Computed values

* H4B2O4 (P21/c): optB86b-vdW calculated smallest direct gap 4.67 eV
* shcherbinaite (vanadium(V) oxide): PBE+U a 3.589 Å, cell parameter along the b axis 11.455 Å, unit-cell parameter c 4.924 Å [expt.: a = 11.512, b = 4.371, c = 3.564 Å (alpha, orthorhombic layered, Pmnm setting, X-ray diffraction, on the paper's own axes)]
* orthorhombic ruthenium sesquisilicide: DFT (PBE) a 11.129 Å, cell parameter along the b axis 9.004 Å, unit-cell parameter c 5.568 Å [expt.: a = 10.991, b = 8.905, c = 5.495 Å (diffraction, on the paper's own axes)]
* CoGa3 (P4_2/mnm): PBE+D3 spin moment at the Co site 0.00 μB
* xenotime thulium phosphate: revPBE+D3 (remark: 4f levels left out) calculated smallest direct gap 6.21 eV
* aluminium oxychloride (Pmmn): LAK formation energy per atom -2.63 eV/atom [expt.: formation enthalpy -794.8 kJ/mol (powder, 298 K, solution calorimetry)]
* wolframite-type magnesium tungstate: r²SCAN0 (remark: without LO-TO splitting) maximum zone-center phonon frequency (no LO-TO splitting) 963 cm^-1 [expt.: highest zone-centre phonon 916.8 cm⁻¹ (wolframite, 298 K, highest Raman-active mode, Ag; infrared modes not listed, Raman spectroscopy)]
* InBr (Cmcm): r²SCANh a 4.558 Å, cell parameter along the b axis 12.500 Å, unit-cell parameter c 4.610 Å [expt.: a = 4.46, b = 12.39, c = 4.73 Å (diffraction, on the paper's own axes)]
* monoclinic molybdenum dioxide (P2_1/c): vdW-DF2 magnetic moment 0.00 μB per atom
* rock-salt YS (Fm-3m): DFT (LDA) V/N 19.9 A^3/atom [expt.: volume 20.65 Å³/atom (diffraction)]
* HfPtSn (F-43m): r²SCAN0 a 6.317 Å [expt.: a = 6.31 Å (diffraction)]
* Sr3Cr2O8 (R-3m): revPBE+D3 a 5.585 Å, unit-cell parameter c 20.237 Å [expt.: a = 5.562, c = 20.221 Å (diffraction)]
* rhombohedral chromium tribromide: DFT (LDA) maximum Gamma-point phonon wavenumber with the LO-TO correction 311 cm^-1
* BaSnS2 (P2_1/c): PBE0 V/N 29.6 A^3/atom [expt.: volume 28.57 Å³/atom (diffraction)]
* Ba4Ag3Ge20 (Pm-3n): DFT (r2SCAN) a 10.880 Å [expt.: a = 10.84 Å (diffraction)]
* Ni3S2 (R32): BLYP V/N 14.4 A^3/atom [expt.: volume 13.50 Å³/atom (diffraction)]